Task: estimate the r²SCAN result for Ti$_3$CoS$_6$ (R$\bar{3}$).
Answer: unit-cell edge length a 5.851 Å, c-axis length 16.70 Å, density ρ 3.974 g/cm³ and average nearest-neighbour interatomic distance 2.354 Å

Q: What does HSE give for Zr$_6$GeP$_2$ (P$\bar{6}$2m)?
A: The average volume per atom is 19.0 Å³/atom.

Q: What does PET-OMat-S (machine-learned potential) give for TiNi$_3$ (Pmmn)?
A: The average volume per atom is 11.7 Å³/atom.
As measured, TiNi3 (P63/mmc) has a volume of 11.67 Å³/atom (diffraction).

Task: estimate the MACE-MPA-0 (machine-learned potential) result for NbMoW$_5$ (Cm) (biaxially strained by -3% in the (001) plane).
Answer: strain energy 47.25 meV per atom and direction-averaged in-plane stress σ$_{ip}$ (positive for tension) -15.95 GPa

Task: estimate the HSE result for Pd$_4$Cd$_3$Al (I4/mmm).
Answer: near-Fermi-level density of states (DOS, window half-width ≈ 0.2 eV) 0.335 states/eV per atom

Task: estimate the r²SCAN+D3(BJ) result for AgAuBr$_4$ (C2/m).
Answer: unit-cell edge length a 7.780 Å, c-axis length 7.722 Å, density ρ 5.755 g/cm³, average nearest-neighbour interatomic distance 2.506 Å and angle β between the conventional lattice vectors a and c 119.8 °

Task: estimate the PET-OMat-S (machine-learned potential) result for CoNi$_2$Sn$_3$ (P$\bar{3}$m1).
Answer: E$_{form}$ 0.06 eV atom⁻¹

Q: What does vdW-DF give for ScInSe$_3$ (R3m) (lattice fixed to that of YInSe$_3$)?
A: The calculated electronic band gap is 0.61 eV.

Task: estimate the HSE06+D3(BJ) result for C$_4$N$_5$S$_3$ (P$\bar{1}$) (at a pressure of 3 GPa).
Answer: average volume per atom 11.9 Å³/atom
Experimentally, C4N5S3 (P-1) at ambient pressure has a volume of 14.26 Å³/atom (293 K, diffraction).

Task: estimate the GGA-PBEsol result for Mn$_3$Pt (P$\bar{4}$m2) (+0.8% uniaxial strain parallel to [100]).
Answer: c-axis length 3.745 Å, density ρ 11.84 g/cm³, average nearest-neighbour interatomic distance 2.566 Å, minimum distance from Pt to its nearest neighbors 2.567 Å, first-shell Pt bond distance (max.) 2.683 Å and average transverse strain -0.246 %

Q: What does HSE12 give for UCu$_2$Si$_2$ (I4/mmm)?
A: The magnetization M is 0.01 μB/atom.
When it is measured, the saturation moment per atom is 0.31 μB (single crystal, 4.2 K, magnetisation).

Q: What does HSE give for Cs2InCl5 (P4/mmm) (+0.5% uniaxial strain along [100])?
A: The c-axis length is 5.204 Å, the density ρ is 3.090 g/cm³, the average nearest-neighbour interatomic distance is 2.817 Å, the minimum distance from In to its nearest neighbors is 2.490 Å, the first-shell In bond distance (max.) is 2.602 Å and the average transverse strain is -0.050 %.